Calculated properties

La₂S₂HF in No. 51 was studied in PBEsol, where its ΔE vs. P6̄m2 order equals 6.266 meV atom⁻¹. Ru₂In₃Pb in No. 51 was studied in r2SCAN, where its average volume per atom equals 21.7 Å³/atom. Within PET-OMat-S (machine-learned potential), Ga3AlPAs3 in Pmm2 (-3% uniaxial strain along [100]) is found to have an energy relative to the unstrained structure of 7.353 meV atom⁻¹ and a uniaxial stress (+ tensile, − compressive) of -3.485 GPa. MgC₂ in No. 136 (+1.5% equibiaxial strain in (110), other strain components zero) was studied in PBEsol (remark: doubtful), where its hole conductivity effective mass (directional harmonic mean) equals 1.496 m_e. Within PBEsol, LaNbP2 in R-3m (remark: without LO-TO splitting) is found to have a highest-frequency Γ mode without LO–TO splitting of 345 cm-1. Within HSE06, C40 CrSi₂ (biaxial ε∥ = -1.5%, (0001) plane) is found to have an out-of-plane strain ε⊥ for the (0001) orientation of 0.809 %. ZrSnSi₂O₈ in No. 82 (biaxial ε∥ = -3%, (001) plane) was studied in PBEsol, where its average volume per atom equals 9.5 Å³/atom. L10 FePt in No. 123 was studied in PBEsol, where its magnetic moment equals 1.59 μB/atom. Experimentally, it has a net moment of 1.7 μB/atom. MnAu4Mg3 in I4/mmm was studied in WC, where its DOS within ~0.2 eV of EF equals 0.335 states/eV per atom, its spin polarization near the Fermi level equals -12.23 % and its highest spin magnetic moment among all atomic sites equals 3.890 Bohr magnetons. Cu₂GeSSe₂ in No. 36 was studied in r2SCAN, where its calculated minimum direct energy gap equals 0.311 eV. Within r2SCAN, Cu₄PbGeS₄Se₂ in No. 8 is found to have a ΔEf of -0.35 eV/atom. TaTiSe₄ in No. 164 was studied in LDA, where its calculated Eg equals 0.00 eV.